* BaBiO2I (space group Cmcm): r2SCAN+rVV10 net magnetic moment μ 0.0 μB per atom
* tetragonal RbKCu2Se4 (space group #83): r²SCAN net magnetic moment μ 0.0 μB per atom
* rhombohedral K3Ag3As2 (space group #166): HSEsol enthalpy of formation -0.4 eV atom⁻¹
* orthorhombic LaBiS3 (space group #62): DD-r2SCANH with spin-orbit coupling calculated E_g 1.8 eV
* monoclinic BaBiO3 (space group #12): r²SCAN density ρ 7.89 g/cm³; vs observed: BaBiO3 (orthorhombic): density = 7.88 g/cm³
* cubic KScO2 (space group #227): r²SCAN net magnetic moment μ 0.0 μB per atom
* Cu2MgSnS4 (space group I-42m): HSE06 net magnetic moment μ 0.0 μB per atom
* orthorhombic LiZnTeCl (space group #29): r2SCAN+D4 V/N 25 A^3/atom
* tetragonal LiMnAs (space group #129): r²SCAN maximum on-site magnetic moment 4.06 μB, volume magnetization μ_0M 0.00 T, spin polarization ratio at the Fermi energy (absolute value) 0.0 %, ferromagnetic stabilization energy relative to the lowest competing magnetic order -262.9 meV per magnetic atom; vs observed: ordered moment = 3.72 μB (for Mn, at 1.6 K, by neutron diffraction, on a powder)
* monoclinic Sb2O3 (space group #12): r²SCAN enthalpy of formation -1.4 eV atom⁻¹; vs observed: Sb2O3 (phase not stated): formation enthalpy = -165.4 kcal/mol (291 K)
* orthorhombic TbSF (space group #62): PBE (remark: 4f moments left out) net magnetic moment μ 0.0 μB per atom
* trigonal Mg2Al2Se5 (space group #164): HSE06 calculated minimum direct energy gap 2.14 eV
* orthorhombic Lu2AsO2 (space group #72): r²SCAN compression modulus 77 GPa
* monoclinic K2Te5 (space group #12): r2SCAN+rVV10 enthalpy of formation -0.6 eV atom⁻¹
* cubic NiO2 (space group #205): r2SCAN+rVV10 calculated E_g 2.0 eV
* monoclinic Fe3CrO6 (space group #5): r2SCAN+U density ρ 4.87 g/cm³, energy relative to competing phases 50 meV atom⁻¹